Calculated properties

Crystal  Symmetry  Case  expt.  Theory  Result
C15 Ir2Lu  -  -  a = 7.443 Å (C15)  vdW-DF-cx  cell parameter a 7.439 Å
B3 BeS  -  -  -  optB86b-vdW  V/N 14.4 Å³/atom
NaCl-type GdAs  -  -  a = 5.862 Å (298 K)  r2SCAN  cell parameter a 5.889 Å
Cu3Ba2NaS5  C2/m  -  -  PBEsol  computed VBM–CBM gap 0.37 eV
AlSb  -  -  volume 28.86 Å³/atom (diffraction)  r2SCAN+rVV10  V/N 29.2 Å³/atom
monoclinic CuF2  -  -  a = 3.294, b = 4.568, c = 5.358 Å (4.2 K, neutron powder diffraction, on the paper's own axes)  HSE06+D3  cell parameter a 3.332 Å; cell parameter along the b axis 4.530 Å; unit-cell edge length c 5.315 Å; angle β between lattice vectors a and c 120.90 °
La5Si3  I4/mcm  -  volume 28.05 Å³/atom (diffraction)  rev-vdW-DF2  V/N 27.3 Å³/atom
chalcopyrite MgSiP2  I-42d  -  a = 5.72, c = 10.12 Å (chalcopyrite, 298 K)  MS2  cell parameter a 5.701 Å; unit-cell edge length c 10.187 Å
YSi2  P6/mmm  -  a = 3.83, c = 4.14 Å (diffraction)  LAK  cell parameter a 4.046 Å; unit-cell edge length c 4.061 Å
CuPbAsS3  Pmn21  -  volume 22.44 Å³/atom (diffraction)  PBE  V/N 23.9 Å³/atom
Ni3Sn-type Al3La  -  -  formation enthalpy -176 kJ/mol (powder, direct calorimetry)  optB88-vdW  ΔH_f -0.49 eV atom⁻¹
iron pyrite (FeS2)  -  -  C44 109.4 GPa (pyrite, single crystal, 298 K)  r2SCAN+rVV10  C33 422 GPa; C44 124 GPa; C66 124 GPa
Na2Be4B4O11  P1  -  -  PBEsol  cell parameter a 8.857 Å; cell parameter along the b axis 12.785 Å; unit-cell edge length c 15.277 Å; angle β between lattice vectors a and c 89.98 °; γ 69.64 °
Sb5O7I  P21/c  -  -  rVV10  cell parameter a 6.884 Å; cell parameter along the b axis 12.697 Å; unit-cell edge length c 13.661 Å; angle β between lattice vectors a and c 121.29 °
VAgK2S4  Fddd  on the r2SCAN+rVV10 structure  -  G₀W₀@PBE  computed VBM–CBM gap 2.71 eV
HoNiSb  F-43m  -  a = 6.29 Å (diffraction)  rVV10  cell parameter a 6.380 Å